Calculated properties

HSE predicts that Nb4Cu3 (space group P6/mmm) has an elastic constant C33 of 346.8 GPa, an elastic constant C44 of 66.25 GPa, a Poisson's ratio (Hill average) of 0.342, a longitudinal speed of sound in a polycrystal of 5.415 km/s, a transverse speed of sound in a polycrystal of 2.656 km/s and an elastic Debye temperature of 358.3 K.
r²SCAN predicts that Ti2Pt8Zn3InGa2 (space group I4/mmm) has a density of states within about 0.4 eV of the Fermi level of 0.340 states/eV per atom.
HSE predicts that TiMo3Si2C6 (space group P3m1) has a calculated band gap of 0.0 eV.
HSE predicts that Mg2AgAlSe4 (space group I-42m) has a mean electron effective mass of 0.19 m_e.
GGA-PBEsol predicts that CuCPS (space group Cm) has a volume of 18 Å³/atom.
CHGNet 0.3.0 (machine-learned potential) predicts that FeB (space group Cmcm) (+1.5% uniaxial strain along [010]) has a volume of 8 Å³/atom. Experiment gives unstrained FeB (Pnma) a volume of 8.23 Å³/atom (300 K, diffraction).
MACE-MPA-0 (machine-learned potential) gives TaRhAu (space group I4mm) (remark: without LO-TO splitting) a highest zone-center phonon frequency of 183 cm-1.
r²SCAN predicts that Co2Cu5Ni5 (space group C2/m) (+1.5% biaxial strain in the (001) plane, other dimensions held) (remark: doubtful: the average over energy may be far from the value at the Fermi level itself, and can even change the other way) has a density of states within about 0.4 eV of the Fermi level of 0.860 states/eV per atom.